{"formula": "ordered Hf0.2Ti0.8N", "sg": "No. 166", "case": "(01-18) slab", "xc": "r²SCAN", "work function [eV]": 3.81}
{"formula": "ZnHfN2", "sg": "No. 156", "xc": "r²SCAN", "formation energy [eV per atom]": -1.17}
{"formula": "TaZn2Ga", "sg": "No. 139", "xc": "r²SCAN", "calculated band gap [eV]": 0.00}
{"formula": "Zn4PSeSCl", "sg": "No. 7", "xc": "derived from HSE06, and from the study of doping limits (r²SCAN, against HSE06's band edges)", "span between the two doping limits [eV]": 0.52}
{"formula": "Ba2Cu3Ag", "sg": "No. 44", "xc": "r²SCAN", "shear modulus [GPa]": 18, "Young's modulus [GPa]": 47}
{"formula": "La8SiTe4S3", "sg": "No. 166", "xc": "r²SCAN+rVV10", "density [g/cm³]": 6.03, "energy above competing phases [meV/atom]": 13, "cohesive energy [eV/atom]": 5.59, "states at Fermi level [per eV per atom]": 0.47}
{"formula": "ordered PdTe1.5S0.5", "sg": "No. 164", "xc": "r²SCAN+rVV10", "density [g/cm³]": 7.68, "energy above competing phases [meV/atom]": 74, "cohesive energy [eV/atom]": 3.52, "states at Fermi level [per eV per atom]": 0.42}
{"formula": "BeZr4Ta2Br12", "sg": "No. 2", "xc": "HSE", "calculated least direct gap [eV]": 1.05}
{"formula": "InAlTe2", "sg": "C2/c", "xc": "r²SCAN+rVV10", "volume [Å³ per atom]": 33.1}
{"formula": "potassium cadmium trichloride", "sg": "No. 62", "experiment": "formation enthalpy -844.7 kJ/mol (298 K, quoted from Glushko's handbook)", "xc": "r²SCAN+rVV10", "formation energy [eV per atom]": -1.82}
{"formula": "CsKLa2Th2Ti2O12", "sg": "Pmma", "xc": "r²SCAN", "shear modulus [GPa]": 37, "Young's modulus [GPa]": 94}
{"formula": "YRh5", "sg": "No. 191", "case": "(11-21) slab", "xc": "r²SCAN", "work function [eV]": 4.51}